{"formula": "MgPt4Ni2Pd2", "sg": "Imm2, #44", "xc": "r2SCAN", "net magnetic moment μ [μB/atom]": 0.32}
{"formula": "Cs2RhF4Cl2", "sg": "I4/mmm", "case": "(100) surface, 6.9 Å film", "xc": "HSE06", "net magnetic moment μ [μB/atom]": 0.11}
{"formula": "MnNi5 (010) surface", "sg": "Cmmm, #65", "case": "10.5 Å film", "xc": "HSEsol", "net magnetic moment μ [μB/atom]": 1.27}
{"formula": "CoPt3Cu2", "sg": "Pmm2", "case": "(110) surface, 8.7 Å film", "xc": "HSE06", "net magnetic moment μ [μB/atom]": 0.51}
{"formula": "MgLa2VO6 (11-20) surface", "sg": "R-3, #148", "case": "5.5 Å film", "xc": "r2SCAN", "net magnetic moment μ [μB/atom]": 0.10}
{"formula": "NdP5 (001) surface", "sg": "P2_1/m, #11", "case": "10.4 Å film", "xc": "PBEsol+SOC", "net magnetic moment μ [μB/atom]": 0.51}
{"formula": "FePt5 (101) surface", "sg": "P4/mmm, #123", "case": "8.0 Å film", "xc": "PBEsol", "net magnetic moment μ [μB/atom]": 0.62}
{"formula": "Fe4CoPt2Ni", "sg": "P4mm, #99", "xc": "PBEsol", "net magnetic moment μ [μB/atom]": 1.74}
{"formula": "MnNiCu2 (100) surface", "sg": "I4/mmm, #139", "case": "5.3 Å film", "xc": "PBEsol", "net magnetic moment μ [μB/atom]": 1.12}
{"formula": "Co2NiAl4", "sg": "R3m, #160", "xc": "PBEsol", "net magnetic moment μ [μB/atom]": 0.16}
{"formula": "SrEuAg2Cu2Ge4", "sg": "C222, #21", "xc": "rev-vdW-DF2+U", "net magnetic moment μ [μB/atom]": 0.70}
{"formula": "Ta3VPt4", "sg": "Fmm2", "xc": "HSEsol", "net magnetic moment μ [μB/atom]": 0.11}
{"formula": "CuO2Br", "case": "(11-20) film, about 9 Å thick (on the ordered crystal's own axes)", "xc": "PBEsol", "net magnetic moment μ [μB/atom]": 0.02}
{"formula": "HfZr2Fe6Al3", "sg": "Immm, #71", "xc": "OFR2", "net magnetic moment μ [μB/atom]": 0.22}
{"formula": "MnMoP2", "sg": "P63/mmc", "case": "(11-20) surface, 6.4 Å film", "xc": "PBEsol", "remark": "doubtful", "net magnetic moment μ [μB/atom]": 0.11}
{"formula": "Pr2Fe2O3Se2", "sg": "I4/mmm", "xc": "HSE06", "net magnetic moment μ [μB/atom]": 1.33}
{"formula": "CaMnOS (100) surface", "sg": "Cmc2_1, #36", "case": "3.7 Å film", "xc": "r2SCAN", "remark": "not the ground state", "net magnetic moment μ [μB/atom]": 1.25}
{"formula": "CrRh3 (0001) surface", "sg": "P6_3/mmc, #194", "case": "6.3 Å film", "xc": "PBEsol", "remark": "doubtful", "net magnetic moment μ [μB/atom]": 0.07}
{"formula": "Fe2Pd7 (010) surface", "sg": "Fmmm, #69", "case": "11.3 Å film", "xc": "optPBE-vdW", "net magnetic moment μ [μB/atom]": 0.98}
{"formula": "MnFe2B", "sg": "I-4", "xc": "PBEsol", "net magnetic moment μ [μB/atom]": 0.12}
{"formula": "CmAs", "sg": "Fm-3m, #225", "xc": "optB86b-vdW+SOC", "net magnetic moment μ [μB/atom]": 3.27}
{"formula": "CrAl8", "sg": "I4/mmm, #139", "xc": "r2SCAN+rVV10", "net magnetic moment μ [μB/atom]": 0.34}
{"formula": "FeCoNi2", "sg": "P-3m1, #164", "xc": "HSE06", "net magnetic moment μ [μB/atom]": 1.65}
{"formula": "FePdNi2B2", "sg": "Fmm2, #42", "xc": "r2SCAN", "net magnetic moment μ [μB/atom]": 0.47}
{"formula": "neptunium(III) bromide", "sg": "P6_3/m, #176", "xc": "N12", "net magnetic moment μ [μB/atom]": 1.00}
{"formula": "NaFeP (101) surface", "sg": "P4/nmm, #129", "case": "9.8 Å film", "xc": "HSE06", "net magnetic moment μ [μB/atom]": 0.98}
{"formula": "NpTe", "sg": "Fm-3m", "case": "(110) surface, 4.3 Å film", "xc": "PBEsol", "net magnetic moment μ [μB/atom]": 2.50}
{"formula": "PrCuSb2", "sg": "P4/nmm, #129", "xc": "LDA (VWN)", "net magnetic moment μ [μB/atom]": 0.49, "expt.": "saturation moment per atom 0.35 μB (layered tetragonal, single crystal, in a saturating field, along c, 3 K, SQUID magnetisation)"}
{"formula": "CsUAuTe3", "sg": "Cmcm", "case": "(110) surface, 12.5 Å film", "xc": "r2SCAN", "net magnetic moment μ [μB/atom]": 0.33}
{"formula": "CoV (110) surface", "sg": "Pm-3m, #221", "case": "8.1 Å film", "xc": "optB88-vdW", "net magnetic moment μ [μB/atom]": 0.50}
{"formula": "NiWO4", "sg": "P2/c", "case": "(010) surface, 5.6 Å film", "xc": "PBEsol", "remark": "not the ground state", "net magnetic moment μ [μB/atom]": 0.33}
{"formula": "Ta3Mo2Fe (110) surface", "sg": "P4/mmm, #123", "case": "8.9 Å film", "xc": "HSE06", "net magnetic moment μ [μB/atom]": 0.24}